DFT results

crystal  space group  system  functional  remark  result  expt.
Ag2PbS3  Cmc21  -  PET-OMat-S (machine-learned potential)  -  Voigt–Reuss–Hill shear modulus 10.34 GPa; VRH-averaged elastic modulus E 28.87 GPa; isotropic Poisson ratio (VRH) 0.396; polycrystalline longitudinal elastic wave velocity vl 3.297 km/s; isotropic aggregate VS 1.368 km/s; θD from the mean sound velocity 155.6 K  -
Ni₃Ga  #139  +0.75% uniaxial strain along [110]  HISS  -  calculated Eg 0.00 eV  unstrained Ni3Ga (Cu3Au type, Pm-3m): band gap = 0 eV (a metal, no gap)
AlGeTe₃  #162  -  r2SCAN+rVV10  -  crystal density 5.356 g cm⁻³; ⟨dNN⟩ 2.594 angstrom; cell parameter a 6.938 angstrom; c 7.176 angstrom; mean distance d_avg of the 6 nearest atoms from the Al site 2.839 angstrom  -
Hf₂MoPt  #123  -  PET-OMAD-S (machine-learned potential)  without LO-TO splitting  top zone-centre optical mode 191 1/cm  -
CBr₄  #15  at 8 GPa  DFT-LDA  -  electron effective mass 1.67 m_e  -
PrIrSi  #129  -  PET-OMat-S (machine-learned potential)  -  bulk modulus B 70 GPa  -
CoNiPt₂  #187  on the lattice of CoNiCu2  PBEsol+DMFT  -  largest local d moment surviving at long times in the paramagnet 0.874 μB; maximum short-time (τ = 0) d-shell moment 1.618 μB; effective mass enhancement 1.911  -
GdPdGe  #189  -  GGA-PBEsol  without LO-TO splitting  top zone-centre optical mode 197 1/cm  -
monoclinic SrAl₂O₄  -  -1.5% biaxial strain in the (100) plane  RS-DDH  -  calculated Eg 7.58 eV  unstrained SrAl2O4 (P21): optical gap = 6.5 eV (onset of fundamental absorption in VUV spectra)
Cs₄AuH₃  #47  -  PET-OMat-S (machine-learned potential)  -  mean atomic volume 38.7 Å³ per atom  -
Ti₃Pt₃Ge₂Si  #44  -1.6% biaxial strain in the (001) plane  PBEsol+DMFT  -  largest local d moment surviving at long times in the paramagnet 0.037 μB; maximum short-time (τ = 0) d-shell moment 1.575 μB  -
CaMgPH  R-3m  +2% biaxial strain in the (0001) plane, other dimensions held  HSE  -  calculated lowest direct bandgap 3.150 eV; directional harmonic mean hole mass ⟨1/mh*⟩⁻¹ 0.434 m_e; energy difference ΔE with respect to the unstrained lattice 6.358 meV atom⁻¹; average in-plane stress (tensile positive) 2.758 GPa  -